First-principles data

3R-MoSSe (R3m), Cl substituting for Se, 25% Cl
functional: PBE+D3(BJ)
lattice constant a: 3.187 Å
lattice constant c: 18.46 Å
mean distance from the doped site to its 3 nearest neighbours: 2.495 Å
change in volume per atom: -1.426 %

CaZrIn3Sn3 (P4mm), neutral Sn interstitial, 32-atom cell
functional: GGA-PBEsol
density of states within about 0.4 eV of the Fermi level: 0.519 states/eV per atom

FeCoP (Pnma), (001) surface, 6.5 Å film
functional: GGA-PBEsol
mean distance to the nearest neighbour: 2.178 Å
distance between the film's outermost nuclei: 4.991 Å
shortest distance between two atoms: 2.128 Å

PdNiSi2 (P21), (001) surface, 13.9 Å film
functional: GGA-PBEsol
density of states within about 0.2 eV of the Fermi level: 0.400 states/eV per atom

ordered Mg₀.₅Hg₀.₅S (R3m), (112̄0) facet, 4.1 Å film
functional: PBEsol+D3(BJ)
surface energy: 0.59 J/m2

CoReP (Pnma)
functional: GGA-PBEsol
density of states within about 0.4 eV of the Fermi level: 0.792 states/eV per atom

AgPb, (110) film, about 13 Å thick, with Hg for the outermost Ag
functional: GGA-PBE
mean distance to the nearest neighbour: 3.151 Å
height between the outermost atoms: 11.41 Å
distance from a replaced site to the nearest atom of the rest of the film: 3.238 Å

ZnCaO₂ (P4̄m2)
functional: HSE06@PBE
calculated widest gap near the Fermi level: 2.890 eV
calculated gap between filled and empty levels: 2.890 eV

GaBP₂ (P4̄m2)
functional: GGA-PBE
volume: 15.9 Å³/atom

WVTiN₃ (Amm2), (010) facet, 8.5 Å film
functional: GGA-PBE
surface energy: 2.81 J/m2

BeGeCTe (I2₁2₁2₁), neutral tellurium vacancy defect (Vac_{Te}), under +3% of biaxial strain in the (010) plane (on the ordered crystal's own axes), 32-atom cell
functional: GGA-PBE
remark: doubtful: the average over energy may be far from the value at the Fermi level itself, and can even change the other way
density of states within about 0.4 eV of the Fermi level: 0.231 states/eV per atom

GaInBAs₃ (P3m1), (112̄0) facet, 3.9 Å film
functional: DFT-LDA
calculated smallest direct gap: 1.540 eV

gamma-TaNO, (100) facet, 12.4 Å film
functional: HSE06@PBE
calculated smallest direct gap: 3.937 eV
measured: bulk TaNO (C2/m): smallest direct gap 2.59 eV (powder, optical)

argentic oxide (AgO) (I4₁/a), (001) facet, 4.6 Å film
functional: LAK
remark: doubtful: it includes the strain energy of another functional's geometry
surface energy: 1.00 J/m2

SnZrBa₂O₆ (P4/mmm), neutral zirconium interstitial (Zrᵢ), 30-atom cell, from the pure elements
functional: SCAN
remark: doubtful: it includes the strain energy of another functional's geometry
defect formation energy: 4.97 eV

bcc elemental tantalum, neutral carbon at an interstitial site (Cᵢ), 32-atom cell
functional: GGA-PBEsol
largest shift of a host atom: 0.397 Å

Ru₂PS₂Br (P2₁), substitutional selenium impurity at the bromine site (Se_{Br}), 1 in 4
functional: PET-OMat-S (machine-learned potential)
substitution energy: -0.54 eV

Al6P3SbAs2 (C2)
functional: PBE0@PBE
calculated band gap: 2.29 eV

ordered Cd₀.₈Hg₀.₂S (R3m), (112̄0) facet, 4.2 Å film
functional: DFT-LDA
remark: doubtful: it includes the strain energy of another functional's geometry
surface energy: 0.41 J/m2

W₂GaCuO₈ (P2), substitutional nitrogen impurity at the oxygen site (N_{O}) (site 4 of 4), 1 in 16
functional: r²SCAN
net spin moment of the cell: 1 μB
largest spin moment on one atom: 0.466 μB

ordered Cs₀.₅Na₀.₅F (R3̄m), (112̄0) facet, 9.5 Å film
functional: vdW-DF-cx
electron affinity: 1.38 eV

NbTaMgO₆ (P4̄2₁m), (100) facet, 9.5 Å film
functional: WC
ionization energy: 7.77 eV

Ba4Cl5F3 (Pm)
functional: GGA-PBEsol
remark: doubtful
hole mass (harmonic mean over directions): 2.507 m_e

Al₂GaInSb₄ (Cm)
functional: PET-OMat-S (machine-learned potential)
energy of formation: -0.13 eV/atom